SnHBr3 (P6_3) was studied in r2SCAN+D3(BJ), where its theoretical density equals 3.736 g cm⁻³, its mean NN distance equals 2.160 angstrom, its lattice parameter along the a axis equals 7.706 angstrom, its c lattice constant equals 6.213 angstrom and its average distance from the Sn site to the atoms in its nearest-neighbour shell equals 1.690 angstrom.

Within r2SCAN+rVV10, K4Co7O16 (P2_1) is found to have a computed electronic band gap of 0.15 eV.

LiVSe2 (R3m) was studied in PBEsol, where its formation enthalpy equals -0.97 eV per atom.

Within PBEsol, Mo3Co3Ni2 (Pmm2) (remark: without LO-TO splitting) is found to have a highest optical phonon frequency at Γ of 326 1/cm.

VWMo2Se8 (Imm2) was studied in rev-vdW-DF2, where its cell volume per atom equals 20.3 Å^3/atom.

CS14 (R-3m) (at 1 GPa) was studied in optB88-vdW, where its CBM effective mass equals 0.49 m₀.

Ta2GaCl6 (C2/m) (-1.5% biaxial strain in the (001) plane, other dimensions held) was studied in r2SCAN+rVV10, where its mean NN distance equals 2.551 angstrom, its distance from chlorine to the closest atom in its first coordination shell equals 2.486 angstrom and its d_max from Cl to its first coordination shell equals 2.540 angstrom.

Within PET-OMat-S (machine-learned potential), W4AlGeC2 (P-6m2) is found to have a C44 of 88.02 GPa, a Poisson's ratio (Voigt–Reuss–Hill average) of 0.336, a polycrystalline longitudinal elastic wave velocity vl of 4.820 km/s, a S-wave velocity of the polycrystalline material of 2.395 km/s and an elastic Debye temperature θD of 336.1 K.

fcc argon (Fm-3m) was studied in HSE06+D3 (remark: doubtful: two programs disagree under rVV10), where its lattice parameter along the a axis equals 5.576 angstrom, its mean NN distance equals 3.943 angstrom and its minimum nearest-neighbour distance for Ar equals 3.943 angstrom. As measured, Ar (Fm-3m) has a = 5.316 Å (fcc).

Within PBEsol, Hf3VFe4 (P4/mmm) is found to have a magnetic moment of 0.12 μB per atom.

Within mBEEF, TaZr2TiN2 (Amm2) is found to have a cell volume per atom of 14.2 Å^3/atom.

B2 lead sulfide was studied in LDA, where its cell volume per atom equals 22.2 Å^3/atom. Measurements on PbS (Fm-3m) find a volume of 26.15 Å³/atom (diffraction).

C16H24F4CuN2 (C2) was studied in LDA (remark: doubtful: it includes the strain energy of another functional's geometry), where its formation enthalpy equals -0.47 eV per atom.

Within PBEsol, GePb4C4Sn (I-4) is found to have a C44 of 67.05 GPa, a Poisson's ratio (Voigt–Reuss–Hill average) of 0.248, a polycrystalline longitudinal elastic wave velocity vl of 4.132 km/s, a S-wave velocity of the polycrystalline material of 2.390 km/s and an elastic Debye temperature θD of 291.5 K.

S (C2/c) (+0.75% biaxial strain in the (100) plane) was studied in r2SCAN+D3(BJ), where its CBM effective mass equals 0.81 m₀.

Sr3N2 (R-3c) was studied in r2SCANh, where its computed Eg^dir equals 1.217 eV.

LiCdInSe3 (Cm) was studied in MACE-MPA-0 (machine-learned potential), where its cell volume per atom equals 27.9 Å^3/atom.

Within PBEsol, Sc5SeS4 (R-3m) (remark: without LO-TO splitting) is found to have a highest optical phonon frequency at Γ of 337 1/cm.

Within r2SCAN, Ni9ZnAs2 (P4/mmm) is found to have a density of states N(E) averaged over approximately EF ± 0.4 eV of 0.798 states/eV per atom, a G_Hill of 81.40 GPa, a Young's modulus (Voigt–Reuss–Hill average) of 215.4 GPa, a C11 of 284.8 GPa, a C12 of 162.8 GPa and a C13 of 165.0 GPa.

Ti3Mo4 (I4/mmm) was studied in r2SCAN, where its cell volume per atom equals 16.0 Å^3/atom.

Within LAK, TaNbN2 (P3m1) is found to have a formation enthalpy of -0.88 eV per atom.

FeCo2Ni9 (P4/mmm) (at 4 GPa) was studied in PBEsol, where its magnetic moment equals 0.95 μB per atom.

K4Na2SbBi (P-6m2) was studied in mTASK, where its computed Eg^dir equals 2.628 eV.

HfZrNi4 (F-43m) was studied in HSE06, where its formation enthalpy equals -0.33 eV per atom.

HfFe6Ge6 (P6/mmm) (-0.8% biaxial strain in the (10-10) plane) was studied in PET-OMat-S (machine-learned potential), where its ΔE vs. the undeformed cell equals 1.323 meV per atom and its mean biaxial stress (tension positive) equals -1.908 GPa.

Pu3Al (P4mm) (+2.4% biaxial strain in the (001) plane) was studied in PET-OMat-S (machine-learned potential), where its ΔE vs. the undeformed cell equals 5.812 meV per atom and its mean biaxial stress (tension positive) equals 1.834 GPa.

B7N3Sb2As2 (P1) was studied in r2SCAN, where its cell volume per atom equals 11.1 Å^3/atom.

Na2ScBiSe2S2 (P2/m) was studied in v2-sregTM, where its hole effective mass (harmonic mean over directions) equals 0.441 m₀ and its median energy of optical excitations equals 4.397 eV.

Within HSE06+D3(BJ), AgAuS2 (C2/m) (+0.75% biaxial strain in the (010) plane) (remark: doubtful) is found to have a computed electronic band gap of 0.41 eV.

Hf4TeSe3 (C2) (+0.8% biaxial strain in the (010) plane) was studied in HSE06, where its computed electronic band gap equals 0.00 eV.

Within LDA, WN (P63mc) (started as P63mc) (remark: doubtful: it includes the strain energy of another functional's geometry) is found to have a formation enthalpy of -0.62 eV per atom. Measurements on WN (δ, WC-type, P-6m2) find a formation enthalpy of -24.5 kJ/mol, or -0.127 eV/atom (298 K).

Within PBEsol, CuSiF6 (copper(II) hexafluorosilicate) (P-1) (on the lattice of CuGeF6) is found to have a computed electronic band gap of 0.26 eV.